Calculated properties

| compound | symmetry | system | theory | remark | result | experiment |
|---|---|---|---|---|---|---|
| AgBaBi | P63/mmc | +3% isotropic strain within the (11-20) plane | MACE-MPA-0 (machine-learned potential) | - | volume per atom 35 Å³ per atom | unstrained AgBaBi (P63/mmc): volume = 32.17 Å³/atom (293 K, diffraction) |
| Zr6C | P-31m | - | PET-OMAD-S (machine-learned potential) | - | C44 38.60 GPa; polycrystalline Poisson's ratio ν (Hill average) 0.305; longitudinal sound velocity v_l (polycrystalline) 4.727 km/s; isotropic aggregate V_S 2.502 km/s; θ_D from the mean sound velocity 305.7 K | - |
| AlCuO5Sc2 | P3m1 | - | HSE06 | - | strong-absorption onset (α = 10 μm⁻¹) 4.629 eV; power reflection coefficient at 589 nm 12.55 %; refractive index n (λ = 589 nm) 2.090; imaginary part of the refractive index at 589 nm 0.105; refractive index n (λ = 193 nm) 2.125; imaginary part of the refractive index at 193 nm 0.412 | - |
| Ga7AlP4Bi4 | R3m | - | SevenNet-l3i5 (machine-learned potential) | without LO-TO splitting | highest-frequency Γ mode without LO–TO splitting 360 cm^-1 | - |
| TiNi4Au | F-43m | at 7.5 GPa | optB88-vdW | - | volume per atom 12 Å³ per atom | - |
| CoCr3 | Pm-3n | - | mBEEF | - | average DOS within approximately ±0.2 eV of the Fermi level 0.908 states/eV per atom; spin polarisation of the electronic states near the Fermi level -0.82 %; largest single-site spin moment (m_max) 1.329 Bohr magnetons | - |
| Ca2BiI | P3m1 | - | PBEsol | - | lattice parameter a 4.723 Å; cell length c 8.064 Å; theoretical density 4.434 g/cm^3; average nearest-neighbour interatomic distance 3.114 Å | - |
| ordered In0.5Ga0.5N | P3m1 | - | PBEsol | - | θ_D from the mean sound velocity 457.5 K | - |
| CeInPt4 | F-43m | -1% isotropic strain within the (001) plane | PET-OMat-S (machine-learned potential) | - | volume per atom 19 Å³ per atom | - |
| O4Pb2Sn | Pmc21 | - | MS2 | - | calculated smallest valence-to-conduction band gap at the same k-point 0.587 eV | - |
| Mg2O4Sn | C2/m | [100] axis strained uniaxially by -0.75% | HSE06 | - | calculated bandgap energy 4.1 eV | - |
| Ba2CdO6Se | Fm-3m | - | PBEsol | - | min. optical phonon freq. at Γ (imag. as negative) 40.84 cm^-1 | - |
| Ca2Cu6P5 | I4/mmm | -2.4% biaxial strain in the (001) plane, other dimensions held | CHGNet 0.3.0 (machine-learned potential) | - | strain energy E_s 11.01 meV atom⁻¹; mean in-plane stress σ_∥ (positive = tensile) -5.023 GPa | - |
| ilmenite CdSnO3 | R-3 | +2% uniaxial strain along [11-20] | PBEsol | - | volume per atom 13 Å³ per atom | - |
| Al2Mo4Nb3 | P-3m1 | under uniaxial strain of -4.5% in the [1-100] direction, other dimensions fixed | TASK | - | calculated bandgap energy 0.0 eV | - |
| Cr2FeGaN | P4/mmm | - | PBEsol+DMFT | - | largest long-lived d-shell local moment in the paramagnetic state 1.838 Bohr magnetons; maximum instantaneous local moment of a d shell 2.703 Bohr magnetons; effective mass enhancement 4.098 | - |
| BaSi2 | P4332 | at 3 GPa | vdW-DF3-opt2 | - | volume per atom 24 Å³ per atom | BaSi2 (P-3m1) at ambient pressure: volume = 25.20 Å³/atom (diffraction) |
| AlFe4Si2V | R-3m | R-3m chemical order, 50% hetero-pairs | r2SCAN | - | average DOS within approximately ±0.4 eV of the Fermi level 0.412 states/eV per atom; ΔE relative to the R-3m ordered structure (100% unlike pairs) 54.45 meV atom⁻¹ | - |
| Cu2S4SnZn | Ama2 | - | LDA | - | formation enthalpy -0.5 eV/atom | Cu2S4SnZn (I-4): formation enthalpy = -0.606 eV per atom (at 298 K, by reaction calorimetry from simple sulphides) |
| ClNOY2 | P3m1 | - | PBEsol | - | formation enthalpy -2.6 eV/atom | - |
| ordered AlP0.875As0.125 | Fmm2 | at the lattice parameters of Ga8P7As | mBJ | doubtful | hole eff. mass (directional harmonic avg.) 0.411 m₀ | - |
| Pb3SSe2 | C2/m | C2/m order | PET-OMAD-S (machine-learned potential) | - | volume per atom 28 Å³ per atom | - |
| Co7Sn | Fm-3m | at the lattice parameters of Rh7Sn | PBEsol+DMFT | - | largest long-lived d-shell local moment in the paramagnetic state 1.804 Bohr magnetons; maximum instantaneous local moment of a d shell 1.966 Bohr magnetons; effective mass enhancement 6.519 | - |
| Fe2Hf4IrRh | P4/mmm | - | PBEsol | - | magnetization M 0.2 μB per atom | - |